tetragonal AlGd₃O (P4̄m2), under 1.5 GPa by PBEsol → a-axis lattice constant 4.699 Å, c-axis lattice parameter 4.702 Å, ρ 8.234 g/cm3, average nearest-neighbour interatomic distance 2.544 Å, distance from aluminum to the closest atom in its first coordination shell 3.319 Å, maximum first-shell bond length around aluminum 3.328 Å
rhombohedral BiTlSTe (R3m), constrained to the KBiSTe lattice by SevenNet-0 (machine-learned potential) → compression modulus 24 GPa
Pu2C3-type Y₂C₃, under 16 GPa by HSE06 → mean density of states in a window of roughly ±0.4 eV centred on EF 0.238 states/eV per atom
orthorhombic ordered Sn₀.₄Ge₀.₆Se₀.₄Te₀.₆ (Imm2), -1.5% uniaxial strain parallel to [001] by r²SCANh → calculated energy band gap 0.40 eV
tarbuttite (HZn₂PO₅) by r2SCAN → cell volume per atom 10.8 Å3/atom [experiment: volume 10.82 Å³/atom (diffraction)]
tetragonal Al₂WZr₂ (P4/mbm) by HSE12s → calculated energy band gap 0.00 eV
CdHg2S2Se (R3m) by r2SCAN → formation energy -0.38 eV per atom
hexagonal GaNi₂Y (P6₃/mmc) by HSE06 (remark: doubtful: it includes the strain energy of another functional's geometry) → formation energy -0.61 eV per atom
rhombohedral C₄F₆ (R3̄m), under 6 GPa by HSE06+D3 → calculated energy band gap 7.37 eV
orthorhombic SnHgAg₂S₂Se₂ (Fmm2) by r2SCAN → cell volume per atom 26.4 Å3/atom
hexagonal TlIn₂RbSe₄ (P6̄m2) by LDA (remark: doubtful: the result may owe much to the strain of another method's geometry) → me* 0.10 mₑ
orthorhombic CuNiCoTi (Pmmm) by PBEsol → transverse acoustic velocity vT in polycrystalline form 3.517 km s⁻¹, Debye temperature (elastic) 518.2 K